compound  symmetry  system  theory  result  lab value
In2AlSb3  P3m1  -  PBE  ρ 5.016 g cm⁻³; average distance from each atom to its closest neighbor 2.780 Å; lattice parameter a 4.594 Å; unit-cell parameter c 22.53 Å; mean distance between the antimony site and the 4 closest atoms 2.815 Å  -
HfZr$_2$CN$_2$  C2/c, no. 15  -  PBE  ρ 9.028 g cm⁻³; average distance from each atom to its closest neighbor 2.285 Å; lattice parameter a 5.650 Å; lattice parameter b 9.802 Å; unit-cell parameter c 5.644 Å; cell angle beta (conventional cell) 109.3 deg  -
hcp La  P63/mmc  -  PBEsol  ρ 6.690 g cm⁻³; average distance from each atom to its closest neighbor 3.649 Å; lattice parameter a 3.649 Å; unit-cell parameter c 5.980 Å; mean distance between the lanthanum site and the 12 closest atoms 3.653 Å  La (hexagonal, P63/mmc): density 6.145 g/cm³ (293 K)
IrAgCuIn  Pmmm, no. 47  -  PBEsol  ρ 12.93 g cm⁻³; average distance from each atom to its closest neighbor 2.733 Å; lattice parameter a 3.821 Å; lattice parameter b 3.908 Å; unit-cell parameter c 4.115 Å; mean distance between the iridium site and the 12 closest atoms 2.792 Å  -
AuAg  P$\bar{6}$m2, no. 187  -  PBE  ρ 14.13 g cm⁻³; average distance from each atom to its closest neighbor 2.936 Å; lattice parameter a 2.936 Å; unit-cell parameter c 4.797 Å; minimum pair distance r$_{min}$ around Au sites 2.936 Å  -
Sn2VTe3S2Se  P3m1  -  PBE+D3(BJ)  ρ 6.048 g cm⁻³; average distance from each atom to its closest neighbor 2.677 Å; lattice parameter a 3.754 Å; unit-cell parameter c 18.32 Å; mean distance between the vanadium site and the 6 closest atoms 2.591 Å  -
Na$_2$AgSbBr$_6$  Fm$\bar{3}$m, no. 225  -  r²SCAN  ρ 3.682 g cm⁻³; average distance from each atom to its closest neighbor 2.997 Å; lattice parameter a 11.09 Å; mean distance between the sodium site and the 12 closest atoms 3.919 Å  -
BaSrNCl  R3m, no. 160  -  PBEsol  ρ 4.604 g cm⁻³; average distance from each atom to its closest neighbor 2.771 Å; lattice parameter a 3.952 Å; unit-cell parameter c 21.96 Å; mean distance between the chlorine site and the 6 closest atoms 3.204 Å  -
BaCaTi$_2$O$_6$  P4/mmm, no. 123  -  PBEsol  ρ 5.133 g cm⁻³; average distance from each atom to its closest neighbor 2.097 Å; lattice parameter a 3.911 Å; unit-cell parameter c 7.806 Å; mean distance between the calcium site and the 12 closest atoms 2.717 Å  -
lead(II) metasilicate  Cmcm, no. 63  -  PBE+D3(BJ)  ρ 8.397 g cm⁻³; average distance from each atom to its closest neighbor 1.960 Å; lattice parameter a 2.843 Å; lattice parameter b 11.10 Å; unit-cell parameter c 7.101 Å; mean distance between the silicon site and the 6 closest atoms 1.847 Å  PbSiO3 (P2/c): density 6.49 g/cm³ (crystalline)
Te$_3$MoO$_{12}$  R$\bar{3}$, no. 148  -  PBE  ρ 5.460 g cm⁻³; average distance from each atom to its closest neighbor 1.926 Å; lattice parameter a 10.49 Å; unit-cell parameter c 6.426 Å; mean distance between the tellurium site and the 6 closest atoms 1.941 Å  -
caesium aluminate  Fd$\bar{3}$m, no. 227  -  PBE  ρ 4.601 g cm⁻³; average distance from each atom to its closest neighbor 2.185 Å; lattice parameter a 8.213 Å; mean distance between the cesium site and the 20 closest atoms 3.465 Å  a = 8.098 Å (diffraction)
NaNbOH$_3$  P$\bar{1}$, no. 2  at p = 6 GPa  PBE  ρ 3.773 g cm⁻³; average distance from each atom to its closest neighbor 1.930 Å; shortest Na–neighbor distance in the first coordination shell 2.072 Å; maximum distance from Na to its first-shell neighbors 2.385 Å; ΔV/V$_0$ -17.07 %  -
Mg$_2$TlGa  F$\bar{4}$3m, no. 216  -  r²SCAN  ρ 5.934 g cm⁻³; average distance from each atom to its closest neighbor 3.084 Å; lattice parameter a 7.122 Å; mean distance between the gallium site and the 8 closest atoms 3.084 Å  -
zinc-blende cadmium(II) telluride  -  -  r²SCAN  ρ 5.700 g cm⁻³; average distance from each atom to its closest neighbor 2.832 Å; lattice parameter a 6.540 Å; mean distance between the tellurium site and the 4 closest atoms 2.832 Å  density 5.87 g/cm³ (zincblende), a = 6.46 Å (diamond-like)
YAl2Si2  P-3m1  -  PBE  ρ 3.282 g cm⁻³; average distance from each atom to its closest neighbor 2.601 Å; lattice parameter a 4.208 Å; unit-cell parameter c 6.566 Å; mean distance between the yttrium site and the 6 closest atoms 2.969 Å  a = 4.195, c = 6.581 Å (powder, X-ray diffraction)